- Ga₂TeSe in No. 187, at 4 GPa: HSE06@PBE (remark: doubtful: the step to a band edge, which was taken from another method's bands, may not hold here) theoretical smallest direct gap 0.868 eV [experiment: GaTe0.5Se0.5 (alloy, monoclinic, C2/m): band gap 1.8 eV (nanostructure, photoluminescence)]
- GeSiO₄ in No. 82, -1% uniaxial strain along [100]: PBE0@PBE theoretical smallest direct gap 7.371 eV
- YGaAl₂N₄ in No. 111, on the lattice of ScGaAl2N4: GW (G0W0@PBE) theoretical smallest direct gap 4.154 eV
- GaAl₄P₅ in No. 119, -0.5% biaxial strain in the (001) plane: LAK theoretical smallest direct gap 2.460 eV
- yttrium fluoride in No. 221: DFT-PBEsol theoretical smallest direct gap 7.763 eV
- Mg₂CdZnO₄ in No. 156, +3.6% biaxial strain in the (11-20) plane: GW (G0W0@PBE) theoretical smallest direct gap 1.493 eV
- germanium dioxide in No. 164: HSE06@PBE theoretical smallest direct gap 4.804 eV [experiment: GeO2 (rutile, P42/mnm): band gap 4.68 eV (10 K, optical absorption)]
- vacancy-ordered double perovskite cesium tellurium chloride in No. 225: GW (G0W0@PBE) theoretical smallest direct gap 4.457 eV
- cubic PbTiO3 in Pm-3m: GW (G0W0@PBE) theoretical smallest direct gap 3.065 eV
- cubic SrTiO3 in Pm-3m: PBE0 theoretical smallest direct gap 4.349 eV [experiment: smallest direct gap 3.75 eV (perovskite, ellipsometry)]
- calcium titanate in No. 38: PBE0 theoretical smallest direct gap 5.168 eV [experiment: CaTiO3 (orthorhombic perovskite, Pnma): smallest direct gap 3.5 eV (Gamma-Gamma, approximate)]
- SiGe₉ in No. 160: DFT (LDA) theoretical smallest direct gap 0.204 eV
- Al₂NBr in No. 160, at 1 GPa: DFT-PBEsol theoretical smallest direct gap 0.698 eV
- AlPN2, sheet, +1.6% biaxial strain in its plane: DFT (LDA) theoretical smallest direct gap 1.861 eV
- Zn₂InSc₃O₈ in No. 166: SCAN theoretical smallest direct gap 3.539 eV
- silica in No. 40, +1% biaxial strain in the (100) plane: HSE06@PBE theoretical smallest direct gap 7.440 eV [experiment: unstrained SiO2 (P42/mnm): optical gap 8.75 eV (single crystal, 290 K, optical absorption threshold)]